Calculated properties

Experiment gives Ag2Se (P212121) a formation enthalpy of -9 kcal/mol (298 K). r2SCAN+rVV10 predicts that silver selenide (P4/nmm, tetragonal) has a formation enthalpy of -0.1 eV atom⁻¹. r2SCAN+U+rVV10 predicts that TiN$_2$O$_6$ (P$\bar{1}$, triclinic) has a formation enthalpy of -1.2 eV atom⁻¹. r²SCAN predicts that AgZn$_5$C$_3$ (P3m1, trigonal) has a formation enthalpy of 0.8 eV atom⁻¹. When La2Zr2O7 (Fd-3m) is measured, the formation enthalpy is -4102 kJ/mol (powder, 298 K, high-temperature oxide melt drop solution calorimetry). r²SCAN predicts that pyrochlore lanthanum zirconate has a formation enthalpy of -3.8 eV atom⁻¹. PBEsol gives MnCoB (Pnma, orthorhombic) a formation enthalpy of -0.4 eV atom⁻¹. r2SCAN+rVV10 predicts that In3NbS6 (C2/m) has a formation enthalpy of -0.8 eV atom⁻¹. r2SCAN+rVV10 gives Fe$_3$Sb$_2$ (C2/m, monoclinic) a formation enthalpy of 0.2 eV atom⁻¹. r²SCAN gives Ba$_2$ScCrN$_4$ (P$\bar{1}$, triclinic) a formation enthalpy of -1.2 eV atom⁻¹. Measurements on Ni2B (tetragonal, I4/mcm) find a formation enthalpy of -63.8 kJ/mol, or -0.22 eV/atom (298 K). r²SCAN gives dinickel boride (P6$_2$22, hexagonal) a formation enthalpy of -0.3 eV atom⁻¹. r²SCAN predicts that TiMn$_7$Co$_{16}$Si$_8$ (Fm$\bar{3}$m, cubic) has a formation enthalpy of -0.5 eV atom⁻¹. r²SCAN predicts that MnBe (Pm$\bar{3}$m, cubic) has a formation enthalpy of -0.1 eV atom⁻¹. r²SCAN gives Hf2Mn4Al3C3 (Cmcm) a formation enthalpy of -0.4 eV atom⁻¹. r2SCAN+rVV10 predicts that Na$_{15}$Nd$_{12}$Bi$_7$O$_{36}$ (P1, triclinic) has a formation enthalpy of -2.4 eV atom⁻¹. r2SCAN+U predicts that kagome-staircase nickel orthovanadate has a formation enthalpy of -1.9 eV atom⁻¹. r2SCAN+rVV10 gives ScWAs$_3$ (Pnma, orthorhombic) a formation enthalpy of -0.4 eV atom⁻¹. r2SCAN+rVV10 gives CuZnIn (Imma, orthorhombic) a formation enthalpy of 0.0 eV atom⁻¹. Experimentally, MoOBr3 (phase not stated) has a formation enthalpy of -0.962 eV/atom. r2SCAN+U+rVV10 gives molybdenum oxytribromide (P4$_2$nm, tetragonal) a formation enthalpy of -1.0 eV atom⁻¹. r²SCAN predicts that KScO$_2$ (R$\bar{3}$m, rhombohedral) has a formation enthalpy of -3.0 eV atom⁻¹. r2SCAN+rVV10 predicts that MgRu$_2$Te$_5$ (I4/mcm, tetragonal) has a formation enthalpy of -0.2 eV atom⁻¹. r2SCAN+rVV10 predicts that Zn2O(CO3) (Cmcm) has a formation enthalpy of -1.6 eV atom⁻¹. r2SCAN+rVV10 gives ZrSe$_4$ (P2$_1$/m, monoclinic) a formation enthalpy of -1.0 eV atom⁻¹. r2SCAN+rVV10 gives Sc$_4$Ge$_4$NO$_2$F$_{27}$ (Pm, monoclinic) a formation enthalpy of -3.1 eV atom⁻¹. r²SCAN predicts that Mn$_4$CoGa (P4$_2$/mmc, tetragonal) has a formation enthalpy of -0.2 eV atom⁻¹. r2SCAN+rVV10 gives BiFeInTe$_4$ (Pc, monoclinic) a formation enthalpy of -0.2 eV atom⁻¹. r2SCAN+rVV10 gives RuRhInSb$_4$ (P2$_1$/c, monoclinic) a formation enthalpy of -0.2 eV atom⁻¹. r²SCAN predicts that ZrFe (Cmcm, orthorhombic) has a formation enthalpy of 0.0 eV atom⁻¹. r2SCAN+rVV10 predicts that K$_3$Mn$_5$Al$_2$Ge$_2$O$_{18}$ (C2/m, monoclinic) has a formation enthalpy of -2.3 eV atom⁻¹. r2SCAN+rVV10 gives MgSn$_2$Sb$_2$ (C2, monoclinic) a formation enthalpy of -0.1 eV atom⁻¹. r²SCAN predicts that LaCoB$_4$ (Pbam, orthorhombic) has a formation enthalpy of -0.4 eV atom⁻¹. r2SCAN+rVV10 gives Ta3Sb4 (P63/m) a formation enthalpy of 0.0 eV atom⁻¹. r²SCAN gives TiMo$_6$Se$_2$S$_6$ (R$\bar{3}$, rhombohedral) a formation enthalpy of -0.8 eV atom⁻¹. HSE06 gives SrBiRuO$_6$ (P312, trigonal) a formation enthalpy of -1.4 eV atom⁻¹.